First-principles data

- cesium chromium bromide (CsCrBr₃) in C2/c, monoclinic: r2SCAN+U+rVV10 maximum local moment m_max 3.55 μ_B, magnetic polarization J 0.00 T, energetic preference for ferromagnetism over the lowest-lying alternative ordering -28 meV per magnetic atom
- calcium beryllium arsenide (CaBeAs₂) in Imm2, orthorhombic: DFT-r2SCAN magnetic moment 0.0 μB/atom
- Li2NiSi3 in R-3m: DFT-r2SCAN volume 13 Å^3/atom
- VWO2Cl4 in C2/c: r2SCAN+U crystallographic density Dx 3.69 g cm⁻³
- cubic perovskite TlMnCl₃ in Pm3̄m, cubic, transition: Néel: r2SCAN+U+rVV10 fit to orders, Monte Carlo Néel point from a spin-model fit to magnetic orders 120 K; vs experimental value: TlMnCl3 (phase not stated): Néel temperature 120 K (magnetometry)
- La₄Mn intermetallic in P3̄m1, trigonal: DFT-r2SCAN maximum local moment m_max 4.25 μ_B, magnetic polarization J 0.21 T, absolute DOS spin polarization at EF 28 %, energetic preference for ferromagnetism over the lowest-lying alternative ordering 135 meV per magnetic atom
- NdPt₂ intermetallic in Fd3̄m, cubic: DFT-PBE crystallographic density Dx 14.92 g cm⁻³, formation energy ΔEcp relative to the most competing phases -58 meV/atom, electronic DOS g(EF) 0.32 per eV per atom
- K₄WO₄Te in Cm, monoclinic: r2SCAN+rVV10 calculated Eg 2.6 eV
- Cs4BSe2I3 in C2/m: DFT-HSE06 calculated minimum direct band gap 4.54 eV
- Nb₅Si₃B in P6₃/mcm, hexagonal: DFT-r2SCAN crystallographic density Dx 6.99 g cm⁻³, formation energy ΔEcp relative to the most competing phases -6 meV/atom, cohesive energy 6.57 eV per atom, electronic DOS g(EF) 0.46 per eV per atom
- MnTiF8 in C2/m: r2SCAN+U volume 12 Å^3/atom
- potassium chromium sulfide (KCr₅S₈) in C2/m, monoclinic: DFT-PBE volume 18 Å^3/atom; vs experimental value: volume 18.20 Å³/atom (diffraction)
- lithium manganese indium sulfide (LiMnInS₃) in R3m, rhombohedral: DFT-r2SCAN maximum local moment m_max 4.10 μ_B, magnetic polarization J 0.00 T, energetic preference for ferromagnetism over the lowest-lying alternative ordering -144 meV per magnetic atom
- Mn2O3(OH) in Pmn21: r2SCAN+rVV10 calculated Eg 0.0 eV
- XeO₂F₂ in Fmm2, orthorhombic: r2SCAN+D4 volume 16 Å^3/atom
- K4Lu6CdO12 in P2/m: DFT-HSE06 ΔHf -2.8 eV per atom
- Cs₂ZnSi₂P₄ in C222, orthorhombic: r2SCAN+rVV10 crystallographic density Dx 3.91 g cm⁻³, formation energy ΔEcp relative to the most competing phases 180 meV/atom, cohesive energy 3.36 eV per atom
- manganese titanium oxide (Mn₅Ti₇O₁₆) in P1̄, triclinic: r2SCAN+U maximum local moment m_max 4.21 μ_B, magnetic polarization J 0.32 T, energetic preference for ferromagnetism over the lowest-lying alternative ordering -27 meV per magnetic atom
- Co4AlP3 in Pmc21: DFT-r2SCAN crystallographic density Dx 6.44 g cm⁻³, formation energy ΔEcp relative to the most competing phases 4 meV/atom, cohesive energy 4.61 eV per atom, electronic DOS g(EF) 0.22 per eV per atom
- Cs3NiO2(O2)2 in P-1: r2SCAN+U (remark: the magnetic order is undecided) maximum local moment m_max 0.79 μ_B, magnetic polarization J 0.03 T, energetic preference for ferromagnetism over the lowest-lying alternative ordering -4 meV per magnetic atom
- Sr3Bi2Fe2O9 in Aem2: r2SCAN+U volume 16 Å^3/atom
- HgAsO₃ in P3̄1m, trigonal: r2SCAN+rVV10 crystallographic density Dx 6.91 g cm⁻³, formation energy ΔEcp relative to the most competing phases -8 meV/atom, cohesive energy 3.56 eV per atom
- sodium lithium vanadium oxide (Na₂LiVO₄) in I4̄2m, tetragonal: DFT-r2SCAN ΔHf -2.4 eV per atom
- calcium thorium bromide (Ca₂ThBr₆) in P3m1, trigonal: rev-vdW-DF2 crystallographic density Dx 4.67 g cm⁻³, formation energy ΔEcp relative to the most competing phases 46 meV/atom